DFT results

scheelite LaNbO₄, [001] axis strained uniaxially by +3% by SOGGA -> calculated band gap 4.16 eV; vs observed: unstrained LaNbO4 (monoclinic fergusonite, C2/c): band gap 4.35 eV (powder, UV-vis diffuse reflectance)
Al2TeSe4 (I4/m) by DFT-r2SCAN -> calculated band gap 1.71 eV
trigonal Hg₂Be₄S₃Se₃ (P3m1) by vdW-DF3-opt2 -> volume 19.3 Å³/atom
monoclinic indium bromide (InBr₂) (C2/m) by HSE06+D3 -> lowest optical phonon at the zone centre (negative if imaginary) 17.34 cm⁻¹
cubic MgSiF₆ (Fm-3m) by N12 -> volume 12.0 Å³/atom
rhombohedral ordered Mg₀.₄Zn₀.₆O (R3m) by DFT-r2SCAN -> static dielectric constant 7.5
monoclinic Sr₂P₂O₇ (C2/m) by TPSS -> mean electron effective mass 0.50 m_e
Cu2InGaO4 (C2/m) by DFT-PBEsol -> bulk modulus 148 GPa
tetragonal intermetallic MgYScNi₂ (I-4m2) by DFT-PBEsol -> bulk modulus 84 GPa
rhombohedral intermetallic SrPdCu₂ (R-3m) by DFT-PBEsol (remark: doubtful) -> density of states within about 0.2 eV of the Fermi level 0.377 states/eV per atom
trigonal strontium bismuth sulfide (SrBi₂S₆) (P-31m) by SevenNet-l3i5 (machine-learned potential) -> volume 28.4 Å³/atom
chalcopyrite BeSiN2 (I-42d) by DFT (LDA) -> formation energy -1.52 eV/atom
rhombohedral MgLaNS (R3m) by WC -> calculated smallest direct gap 2.520 eV
hexagonal rubidium zinc antimonide (RbZnSb) (P6₃/mmc) by DFT-PBEsol (remark: without LO-TO splitting) -> highest zone-center phonon frequency 204 cm-1
trigonal As₃GaN₄ (P3m1) by DFT-PBEsol -> volume 13.8 Å³/atom
rhombohedral Sn₃AsO₄F₃ (R3), same cell size and shape as Sn₃PO₄F₃ by DFT-r2SCAN -> static dielectric constant 17.5
orthorhombic rubidium potassium gallium fluoride (RbKGaF₅) (Pmmm) by DFT-PBEsol -> elastic Debye temperature 244.2 K
TiPd2Sn (I4/mmm) by AM05 -> volume 16.1 Å³/atom
delafossite AgInO₂ (R-3m), [1-100] axis strained uniaxially by -2.4% by DFT-PBEsol (remark: without LO-TO splitting) -> highest zone-center phonon frequency 604 cm-1; vs observed: unstrained AgInO2 (3-layer polytype, R-3m): highest zone-centre phonon 614 cm⁻¹ (powder, Raman)
tetragonal tantalum copper germanide (TaCuGe₂) (P4/nmm) by LDA (VWN) -> density of states within about 0.2 eV of the Fermi level 0.267 states/eV per atom
orthorhombic zirconium molybdenum telluride (ZrMoTe₄) (Pmmn) by r2SCAN+rVV10 -> density 6.925 g/cm³, mean distance to the nearest neighbour 2.776 Å, lattice constant a 3.713 Å, lattice constant b 13.93 Å, lattice constant c 6.469 Å, mean distance from the Te site to its 3 nearest neighbours 2.821 Å
orthorhombic AcBr₂I (Cmcm) by OFR2 -> mean electron effective mass 0.60 m_e
tetragonal lanthanum cobalt silicide (LaCoSi) (P4/nmm), same cell size and shape as YCoSi by DFT-r2SCAN -> density of states within about 0.2 eV of the Fermi level 0.627 states/eV per atom
monoclinic ordered CdAs₁.₅P₀.₅ (C2) by GLLB-SC -> mean electron effective mass 0.24 m_e
orthorhombic YAgSSe (Cmm2), [010] axis strained uniaxially by +1.5% by r2SCAN+D3(BJ)-ATM -> lowest optical phonon at the zone centre (negative if imaginary) 32.45 cm⁻¹
Bi12SnO20 (I23) by DFT-HSE06 -> elastic constant C44 23.32 GPa, Poisson's ratio (Hill average) 0.266, longitudinal speed of sound in a polycrystal 3.295 km/s, transverse speed of sound in a polycrystal 1.862 km/s, elastic Debye temperature 242.2 K
VMoSe4 (P-6m2) by BEEF-vdW -> lowest optical phonon at the zone centre (negative if imaginary) 18.87 cm⁻¹
cubic intermetallic IrRhCdPb (F-43m) by DFT-HSE06 -> calculated band gap 0.00 eV
tetragonal In₂GaP₂Sb (I-4m2), under 0.5 GPa pressure by evGW0@r2SCAN -> calculated band gap 0.89 eV
trigonal WZrS₂Se₂ (P3m1) by r2SCAN+D3(BJ) -> density 6.438 g/cm³, mean distance to the nearest neighbour 2.530 Å, lattice constant a 3.419 Å, lattice constant c 12.67 Å, mean distance from the Zr site to its 6 nearest neighbours 2.590 Å
orthorhombic Mg₂Cd₃SSe₄ (Imm2) by DSH -> calculated band gap 2.99 eV
tetragonal intermetallic LaZrPd₂ (P4/mmm) by DFT (LDA) (remark: doubtful) -> mean Fermi velocity 3.531 10⁵ m/s